DFT results

orthorhombic Sr$_{2}$OI$_{2}$ (Ibam), (100) in-plane biaxial strain of +0.5% by MACE-MPA-0 (machine-learned potential) => average volume per atom 33.0 Å3/atom [observed: unstrained Sr2OI2 (Ibam): volume = 31.09 Å³/atom (173 K, diffraction)]
monoclinic intermetallic Hf$_{4}$ZnSn (C2/m) by PET-OMat-S (machine-learned potential) => average volume per atom 21.0 Å3/atom
trigonal Ca$_{3}$SiS (P3m1), at 2 GPa by PBE => average volume per atom 26.6 Å3/atom
orthorhombic Ti$_{5}$VO$_{10}$ (titanium vanadium oxide) (Amm2) by PBEsol => average volume per atom 11.3 Å3/atom
cubic RbMoIn$_{2}$F$_{6}$ (rubidium molybdenum indium fluoride) (Fm$\bar{3}$m) by MACE-MPA-0 (machine-learned potential) => average volume per atom 21.0 Å3/atom
tetragonal ordered Ba$_{0.5}$Sr$_{0.5}$TiO$_{3}$ (P4/mmm), uniaxial [110] strain of +2% by PBE => average volume per atom 12.8 Å3/atom
tetragonal Ba$_{2}$SnTiO$_{6}$ (barium tin titanium oxide) (P4/mmm), (110) in-plane biaxial strain of -1% by PBEsol => average volume per atom 13.1 Å3/atom
orthorhombic KBiSn$_{2}$O$_{6}$ (potassium bismuth tin oxide) (Pmm2) by MACE-MPA-0 (machine-learned potential) => average volume per atom 14.2 Å3/atom
rhombohedral AlInO$_{3}$ (aluminum indium oxide) (R3c) by PET-OMat-S (machine-learned potential) => average volume per atom 10.5 Å3/atom
B20 RuSi by PBEsol => average volume per atom 12.9 Å3/atom
monoclinic HfVO$_{4}$ (hafnium vanadium oxide) (P2$_{1}$), ferromagnetic (010) sheets with alternating magnetization by PBE => average volume per atom 10.5 Å3/atom
rhombohedral ordered SnS$_{0.5}$Se$_{0.5}$ (R$\bar{3}$m), (11$\bar{2}$0) in-plane biaxial strain of -1.5% by PBE => average volume per atom 25.8 Å3/atom
NbMn2Al (Fm-3m) by PW91 => average volume per atom 13.5 Å3/atom
Sc3Al2N5 (R-3m), +2.4% biaxial strain in the (0001) plane by PET-OMAD-S+D3(BJ) (machine-learned potential) => average volume per atom 10.1 Å3/atom
rock-salt SnS by MACE-MPA-0 (machine-learned potential) => average volume per atom 25.1 Å3/atom [observed: volume = 24.39 Å³/atom (diffraction)]
orthorhombic Ti$_{2}$TaNi$_{2}$PdGe$_{3}$ (Amm2), (001) in-plane biaxial strain of -1.5% by SevenNet-l3i5 (machine-learned potential) => average volume per atom 14.4 Å3/atom